{"formula": "PbCaZnS3 (lead calcium zinc sulfide)", "sg": "#63", "xc": "HSE12s", "theoretical energy gap [eV]": 2.88}
{"formula": "Mn2IrCo2PdGa2", "sg": "#115", "case": "+2.4% biaxial strain in the (001) plane, other dimensions held", "xc": "BEEF-vdW", "theoretical energy gap [eV]": 0.00}
{"formula": "BaTeWO6", "sg": "#143", "xc": "DD-r2SCANH", "theoretical energy gap [eV]": 5.34}
{"formula": "LaHfNO2", "sg": "#51", "xc": "HSE06@PBE", "theoretical energy gap [eV]": 2.50, "experiment": "LaHfNO2 (Pnma): band gap = 3.35 eV"}
{"formula": "CaAuAs", "sg": "P63mc", "xc": "r²SCAN", "theoretical energy gap [eV]": 0.00}
{"formula": "Mg3ZnS3Te", "sg": "#6", "xc": "HSE06", "theoretical energy gap [eV]": 2.90}
{"formula": "MoAlO2 (molybdenum aluminum oxide)", "sg": "#166", "xc": "r²SCAN", "theoretical energy gap [eV]": 0.00}
{"formula": "In3GaSe3S", "sg": "R3m", "case": "+2.4% shear strain between [11-20] and [0001]", "xc": "HSE06+D3(BJ)", "theoretical energy gap [eV]": 1.29}
{"formula": "Sb3Cl14Br", "sg": "I4/m", "case": "on the lattice of P3Cl14Br", "xc": "GGA-PBEsol", "theoretical energy gap [eV]": 0.92}
{"formula": "Ag3AsO4", "sg": "#218", "case": "-3% biaxial strain in the (001) plane", "xc": "r2SCAN-L", "theoretical energy gap [eV]": 0.00, "experiment": "unstrained Ag3AsO4 (P-43n): band gap = 1.55 eV (powder, diffuse reflectance)"}
{"formula": "Hf3GeO", "sg": "#63", "case": "+2.4% uniaxial strain along [100], other dimensions held", "xc": "GGA-PBEsol", "theoretical energy gap [eV]": 0.00}
{"formula": "C12H4N2Se2", "sg": "#2", "xc": "HSE06+D3(BJ)", "theoretical energy gap [eV]": 1.01}
{"formula": "NbOBrI2", "sg": "C2/m", "case": "at 4 GPa", "xc": "vdW-DF3-opt1", "theoretical energy gap [eV]": 0.73}
{"formula": "GeI3", "sg": "#148", "xc": "LDA", "theoretical energy gap [eV]": 1.46}
{"formula": "Sc9In2GaN3 (scandium indium gallium nitride)", "sg": "#164", "xc": "r²SCAN", "theoretical energy gap [eV]": 0.00}
{"formula": "montroydite (HgO)", "sg": "#62", "xc": "HSE06+D3", "theoretical energy gap [eV]": 2.59, "experiment": "band gap = 2.2 eV"}
{"formula": "TiRuSi (titanium ruthenium silicide)", "sg": "#62", "xc": "BEEF-vdW", "theoretical energy gap [eV]": 0.00}
{"formula": "C9H8BrNO", "sg": "#2", "case": "at 2 GPa", "xc": "GLLB-SC", "theoretical energy gap [eV]": 4.33}
{"formula": "BaPb5 intermetallic", "sg": "#191", "case": "on the lattice of BaSn5", "xc": "HSE06", "theoretical energy gap [eV]": 0.00}
{"formula": "ScPt5As (scandium platinum arsenide)", "sg": "#123", "case": "on the lattice of ScPt5P", "xc": "HISS", "theoretical energy gap [eV]": 0.00}
{"formula": "CoPt2Pd", "sg": "P4/mmm", "case": "spins parallel", "xc": "r²SCAN", "theoretical energy gap [eV]": 0.00}
{"formula": "Cd2Zn3SeSTe3", "sg": "Cm", "case": "Cm order with 67% unlike pairs", "xc": "HSE06", "theoretical energy gap [eV]": 1.03}
{"formula": "VGa4 intermetallic", "sg": "#229", "xc": "TM", "theoretical energy gap [eV]": 0.00}
{"formula": "V4Ru3Co intermetallic", "sg": "#123", "xc": "optPBE-vdW", "theoretical energy gap [eV]": 0.00}